1. SnZnCl6 (space group R-3): r2SCAN (remark: without LO-TO splitting) maximum zone-center phonon frequency (no LO-TO splitting) 314 1/cm
2. MgCd3S2Te2 (space group Cm): PBEsol (remark: doubtful) relative permittivity εr (electronic contribution, averaged over directions) 7.034, zero-frequency electronic refractive index (directional average) 2.652
3. HfSiO4 (space group I41/amd): MACE-MPA-0 (machine-learned potential) atomic volume 11.0 Å3/atom [experimental value: volume 10.73 Å³/atom (diffraction)]
4. PtLi2Sb (space group F-43m): SevenNet-0 (machine-learned potential) atomic volume 16.2 Å3/atom
5. ZrWTi2Si4 (space group Pm): HISS calculated band gap 0.00 eV
6. SnScSr (space group P4/nmm): GAM (remark: doubtful: it relaxed to a cell whose proportions differ from the given one's by over 8%) electronic density of states near the Fermi level (within about 0.2 eV) 1.411 states/eV per atom
7. RuIrW2 (space group I4/mmm), lattice fixed to that of W2IrCo: r2SCAN (remark: without LO-TO splitting) maximum zone-center phonon frequency (no LO-TO splitting) 238 1/cm
8. ordered Zn0.2Hg0.8S0.2Se0.8 (space group Imm2), lattice fixed to that of ZnCd4SSe4: SCAN calculated band gap 0.00 eV